DFT results

rhombohedral Sn3CdAu (space group R-3m, #166)
functional: r2SCAN
total magnetic moment per atom: 0.00 μB per atom

TiCoSi (space group P-62m)
functional: r2SCAN
heat of formation: -0.74 eV per atom

Ag2HgI4 (space group I-4)
functional: r2SCAN
atomic volume: 38.2 Å^3/atom
experimental value: volume = 36.01 Å³/atom (diffraction)

FeF3 (space group Cmmm)
functional: r²SCAN+U
maximum local magnetic moment: 4.07 μB
saturation magnetization: 0.00 T
energetic preference for ferromagnetism over the lowest-lying alternative ordering: -119 meV per magnetic atom
experimental value: FeF3 (R-3c): saturation magnetisation = 0.004 T (300 K, weak net moment of antiferromagnet); FeF3 (pyrochlore, Fd-3m): ordered moment = 3.32 μB (for Fe, neutron diffraction)

monoclinic PaYO4 (space group C2/m, #12)
functional: HSE06
calculated band gap Eg: 4.73 eV

rhombohedral GeTe
functional: LDA
atomic volume: 25.6 Å^3/atom
experimental value: GeTe (Fm-3m): volume = 27.16 Å³/atom (diffraction)

rhombohedral GdKSe2 (space group R-3m, #166)
functional: r2SCAN
total magnetic moment per atom: 0.00 μB per atom

trigonal Co2Sr2Cs2O7 (space group P-31m, #162)
functional: r²SCAN+U
maximum local magnetic moment: 2.96 μB
saturation magnetization: 0.00 T
energetic preference for ferromagnetism over the lowest-lying alternative ordering: -159 meV per magnetic atom

thenardite (Na2SO4) (space group Fddd)
functional: PBE
total magnetic moment per atom: 0.00 μB per atom

MgZrO3 (space group R-3)
functional: r2SCAN
atomic volume: 11.6 Å^3/atom

tetragonal MoFeO4 (space group I41md, #109)
functional: r²SCAN+U
maximum local magnetic moment: 3.92 μB
saturation magnetization: 0.00 T
energetic preference for ferromagnetism over the lowest-lying alternative ordering: -23 meV per magnetic atom

MnFe2NbO6 (space group P1)
functional: r2SCAN
calculated band gap Eg: 0.18 eV

tetragonal IrMoTi8 (space group P4/m, #83)
functional: r2SCAN
heat of formation: -0.24 eV per atom

monoclinic TiLaN2F (space group Cc, #9)
functional: r²SCANh
atomic volume: 13.0 Å^3/atom

perovskite NaSbO3
functional: DD-r²SCANH with spin-orbit coupling
DD-r2SCANH minimum direct gap minus fundamental gap: 0.00 eV

tetragonal Bi3O4I (space group P4/mmm, #123)
functional: r2SCAN
ε∞: 6.65

cubic RuMn2Ge (space group F-43m, #216)
functional: r2SCAN
maximum local magnetic moment: 3.52 μB
saturation magnetization: 0.00 T
Fermi-level spin polarization magnitude: 0.0 %
energetic preference for ferromagnetism over the lowest-lying alternative ordering: -113 meV per magnetic atom

CsCl-type IrLu
functional: r2SCAN
atomic volume: 18.6 Å^3/atom
experimental value: volume = 18.46 Å³/atom (diffraction)

triclinic NaRbP2O6 (space group P1, #1)
functional: r2SCAN
energy relative to the most stable decomposition products: 19 meV atom⁻¹

Sc3Be2Si4 (space group P-62m)
functional: r2SCAN
calculated density: 3.16 g/cm3
energy relative to the most stable decomposition products: -26 meV atom⁻¹
cohesion energy: 4.88 eV per atom
electronic DOS g(EF): 0.28 per eV per atom

triclinic Si2H5Cl2 (space group P1, #1)
functional: r²SCAN+D4
atomic volume: 18.7 Å^3/atom

tetragonal OsRb2O4 (space group I4/mmm, #139)
functional: r2SCAN
compression modulus: 73 GPa

rhombohedral TaGaO3 (space group R3m, #160)
functional: r2SCAN
calculated density: 7.75 g/cm3
cohesion energy: 6.16 eV per atom

Hg2CdO3 (space group Ama2)
functional: r²SCAN+rVV10
total magnetic moment per atom: 0.00 μB per atom

CsKBe2O3 (space group C2/m)
functional: diffusion Monte Carlo on cohesion (with LDA's fixed nodes)
DMC cohesive energy: 4.70 eV per atom

rhombohedral WZnMg2O6 (space group R3, #146)
functional: r2SCAN
calculated density: 6.22 g/cm3
energy relative to the most stable decomposition products: 48 meV atom⁻¹
cohesion energy: 5.46 eV per atom

tetragonal Ag4BaTeSe2 (space group P4/mmm, #123)
functional: r²SCAN+rVV10
modulus of rigidity: 18 GPa
Young's modulus: 49 GPa

rhombohedral InCsI2 (space group R-3m, #166)
functional: HSE06
calculated band gap Eg: 3.09 eV

orthorhombic AlKICl3 (space group P212121, #19)
functional: DD-r²SCANH with spin-orbit coupling
DD-r2SCANH minimum direct gap minus fundamental gap: 0.02 eV

cubic VNbF6 (space group Fm-3m, #225)
functional: PBE
compression modulus: 84 GPa

CsCl-type TlBr
functional: r²SCAN+rVV10
relative Tl(s) contribution to the VB-edge states: 32 %

tetragonal MnLiF4 (space group I41md, #109)
functional: r2SCAN
heat of formation: -2.98 eV per atom